First-principles data

BiSeO (space group I4/mmm), P at the O position (PO), sublattice concentration 1/10
functional: hybrid DFT (HSE06)
calculated largest energy gap near the Fermi level: 1.002 eV
calculated HOMO-LUMO energy gap ΔEHL: 0.000 eV

purple plague (AuAl₂) (space group Fm3̄m), Ga at the Al position (GaAl), sublattice concentration 1/16
functional: hybrid DFT (HSE06)
DOS near EF (about ±0.4 eV): 0.251 states/eV per atom

Hf6O (space group R-3), neutral Hf vacancy, 28-atom cell, O-rich
functional: DFT (r2SCAN)
ΔEf: 2.11 eV

Na₂CdSiSe₄ (space group I4̄)
functional: hybrid DFT (HSE06)
calculated min. direct gap: 3.089 eV

GaAl₆P₄As₃ (space group Imm2), neutral As-on-Al antisite defect (AsAl) (next to 1 As and 3 P), supercell size: 28 atoms, reference: pure elements
functional: PET-OMat-S (machine-learned potential)
ΔEf: 2.39 eV

CaMgGa₂ (space group P4/mmm), Al at the Mg position (AlMg), sublattice concentration 1/8
functional: optPBE-vdW
DOS near EF (about ±0.4 eV): 0.352 states/eV per atom

scandium(III) telluride (space group Fddd)
functional: DFT-PBEsol
mean atomic volume: 28.5 A^3/atom
experiment: volume 29.41 Å³/atom (298 K, diffraction)

Ta₂NbWRu₂ (space group Cmmm)
functional: PET-OMAD-S (machine-learned potential)
min. optical phonon freq. at Γ (imag. as negative): 105.8 cm-1

ordered W₀.₇₅Mo₀.₂₅Se₀.₇₅Te₁.₂₅ (space group Cm), neutral Se vacancy (VSe) (site 2 of 3), supercell size: 24 atoms, reference: pure elements
functional: PET-OMAD-S (machine-learned potential)
remark: doubtful: it includes the strain energy of another functional's geometry
ΔEf: 3.36 eV

ZrPt₇Si₂(100) surface (space group I4/mmm), 7.9 Å thin film
functional: r2SCAN+rVV10
remark: doubtful: it includes the strain energy of another functional's geometry
specific surface energy: 2.36 J/m^2

InGa2Al2N5 (space group I4mm), (110) surface, 8.6 Å film
functional: DFT (LDA)
electron affinity: 3.95 eV

KAlS2 (space group C2), Sn substituting for Al (site 2 of 2), 1 in 8
functional: HLE16
calculated largest energy gap near the Fermi level: 2.442 eV
calculated HOMO-LUMO energy gap ΔEHL: 0.965 eV

ordered W₀.₇₅Mo₀.₂₅Ru₃ (space group Pmm2), neutral W vacancy (VW) (site 3 of 3), 32-atom supercell
functional: hybrid DFT (HSE06)
DOS near EF (about ±0.4 eV): 0.758 states/eV per atom

Hf₂Zr₂Ti₃N₇ (space group R3m)
functional: PET-OMat-S (machine-learned potential)
bulk elastic modulus: 248 GPa

ordered Mg₀.₂₅Cd₁.₇₅Si (space group P4̄3m)
functional: DFT (r2SCAN)
DOS near EF (about ±0.4 eV): 0.174 states/eV per atom
excess enthalpy over a mechanical mixture of Fm3̄m Mg₂Si and Fm3̄m Cd₂Si: -6.193 meV per atom

A15 Mo₃Ge, Co at the Ge position (CoGe), sublattice concentration 1/8
functional: DFT-PBEsol
a-axis lattice constant: 4.898 Å
average distance from the dopant site to its 12 nearest neighbors: 2.706 Å
volume change per atom: -0.590 %